Computed values

ZrNbC [P-3m1], 4/4 SL; LDA (remark: doubtful: it includes the strain energy of another functional's geometry); energy of formation -0.57 eV/atom
PtGe2 [Fm-3m]; SCAN (remark: doubtful: it includes the strain energy of another functional's geometry); energy of formation -0.48 eV/atom
CuAgSc2S4 [I-4], 1/1 SL; HSE06; energy of formation -1.30 eV/atom
MoWSiGe3 [Amm2], 1/1 SL; r2SCAN-L; density of states within about 0.4 eV of the Fermi level 0.219 states/eV per atom
PtAuAl [Cmme], 2/2 SL; r2SCAN; density of states within about 0.4 eV of the Fermi level 0.259 states/eV per atom; shear modulus (Hill average) 29.92 GPa; Young's modulus (Hill average) 84.80 GPa; Poisson's ratio (Hill average) 0.417; longitudinal speed of sound in a polycrystal 3.756 km/s; transverse speed of sound in a polycrystal 1.415 km/s
CsSbTe2 [R3m]; rMS-RPBEl; volume 41.2 Å³/atom
TiCoSi [Pnma]; optPBE-vdW (remark: doubtful: it includes the strain energy of another functional's geometry); energy of formation -0.75 eV/atom
MnFeIr4Co2 [Pmmm], 1/1 SL; LDA; density of states within about 0.4 eV of the Fermi level 1.274 states/eV per atom; spin polarisation near the Fermi level 16.66 %; largest spin moment on one atom 1.947 μB; orbital moment of the most magnetic element 0.046 μB
MgHfNbC [P2/m], 1/1 SL; r2SCAN; calculated band gap 0.00 eV
RuCoCuAl [P4mm]; PBEsol; density of states within about 0.4 eV of the Fermi level 1.109 states/eV per atom; spin polarisation near the Fermi level -31.10 %; largest spin moment on one atom 1.063 μB
TaNi3AlGa [Pmmm], 1 + 1 superlattice; vdW-DF; calculated band gap 0.00 eV
Al2SbAs [P-3m1], 2/2 SL; HSE06; energy of formation -0.14 eV/atom
Ti3Pt [Pm-3m]; LDA (remark: doubtful: it includes the strain energy of another functional's geometry); energy of formation -0.49 eV/atom
RbAuC2 [P42/mmc]; HSE06; calculated band gap 3.14 eV
HfTiCo2Pd2In2 [P4mm], 1/1 SL; PBEsol; density 10.68 g/cm³; mean distance to the nearest neighbour 2.637 Å; lattice constant a 4.245 Å; lattice constant c 6.786 Å; mean distance from Hf to its 13 nearest neighbours 2.860 Å; mean distance from Ti to its 13 nearest neighbours 2.817 Å
BaN2 [C2/c]; PBEsol; volume 17.7 Å³/atom; vs observed: volume = 18.39 Å³/atom (295 K, diffraction)
FePtAuCu [I-4m2]; r2SCAN+rVV10; net moment 0.95 μB/atom
TaCu2Pd [Pmmn]; MS-PBEl; density of states within about 0.4 eV of the Fermi level 0.469 states/eV per atom
LuHBr2 [P63/mmc]; vdW-DF-C09; hole mass (harmonic mean over directions) 1.028 m_e
MoW [P4/mmm], 3/3 SL; PBEsol; volume 15.5 Å³/atom
PbSnSe2, sheet, two layers, turned 180°, Pb over a deeper Se; HSE06; density of states within about 0.2 eV of the Fermi level 0.241 states/eV per atom
Fe4MnCoPt2 [P-6m2], 1/1 SL; optB88-vdW (remark: doubtful); volume 12.7 Å³/atom
Hf6FeSe2 [P-62m]; LDA; density of states within about 0.4 eV of the Fermi level 0.706 states/eV per atom
Ni4CuAu [P-3m1], 1/1 SL; WC; net moment 0.36 μB/atom